When the lanthanum lutetium oxide (11-20) surface in No. 156 (5.6 Å thick) is calculated with PBE0@PBE, the computed smallest direct gap is 5.172 eV. In the lab, bulk LaLuO3 (perovskite, Pnma) shows an optical gap of 5.6 eV.
When the ordered Ga0.5Al0.5Sb (100) surface in No. 115 (10.9 Å thick) is calculated with PBE+D3, the computed smallest direct gap is 0.873 eV.
When a two-dimensional (2D) nanosheet of Ga3Te2Se in No. 8 (2-layer-thick film) is calculated with HSE06@PBE, the computed smallest direct gap is 1.867 eV. When Ga3Te2Se (alloy, C2/m) is measured, the band gap is 1.78 eV (nanostructure, room-temperature photoluminescence).
When GeBiSbTe4 in No. 160 is calculated with DFT-HSE06, the computed smallest direct gap is 0.428 eV. Experimentally, GeBiSbTe4 (trigonal, R-3m) has a band gap of 0.2 eV.
We ran DFT-HSE06 on the PbSn2SSe2 (10-10) surface in No. 164 (10.9 Å thick) (remark: doubtful: the step to a band edge, which was taken from another method's bands, may not hold here) and found that its computed smallest direct gap is 0.651 eV.
We ran DFT-r2SCAN on the (10-10) surface of In5GaN6 in P31m (10.4 Å film) and found that its computed smallest direct gap is 0.670 eV.
When the bismuth antimonide (11-20) surface in No. 160 (6.6 Å thick) is calculated with DFT-HSE06 (remark: doubtful: the step to a band edge, which was taken from another method's bands, may not hold here), the computed smallest direct gap is 0.547 eV.
We ran DFT-HSE06 on a (110)-cut slab of zinc germanium arsenide (about 8 Å thick, with bismuth in place of the outermost arsenic) and found that its computed smallest direct gap is 1.167 eV.
We ran HSE06@PBE on the cubic boron arsenide (110) surface in No. 216 (6.7 Å thick) and found that its computed smallest direct gap is 2.422 eV. As measured, bulk BAs (F-43m) has a smallest direct gap of 4.12 eV (298 K, ellipsometry).
When the orthorhombic lanthanum scandate (001) surface in No. 62 (11.3 Å thick) is calculated with HSE06+D3(BJ)-ATM, the computed smallest direct gap is 5.140 eV. When bulk LaScO3 (Pnma) is measured, the band gap is 6.0 eV (onset of optical conductivity).
We ran DFT-r2SCAN on the ordered Hg0.8Zn0.2Te (11-20) surface in No. 160 (4.5 Å thick) and found that its computed smallest direct gap is 1.718 eV.
We ran DFT-HSE06 on the GaAlInP3 (11-20) surface in No. 156 (5.9 Å thick) and found that its computed smallest direct gap is 1.362 eV.
When the SnPbSTe (11-20) surface in No. 160 (11.0 Å thick) is calculated with HSEsol, the computed smallest direct gap is 1.024 eV.
We ran PBEsol+D3 on the (11-20) surface of Al2NP in P3m1 (7.0 Å film) and found that its computed smallest direct gap is 1.472 eV.
When BaSeO3 in P21/m is calculated with DFT-PBEsol, the computed smallest direct gap is 3.709 eV.
When the ordered Hg0.5Zn0.5Te (11-20) surface in No. 160 (4.4 Å thick) is calculated with DFT-PBEsol, the computed smallest direct gap is 1.736 eV.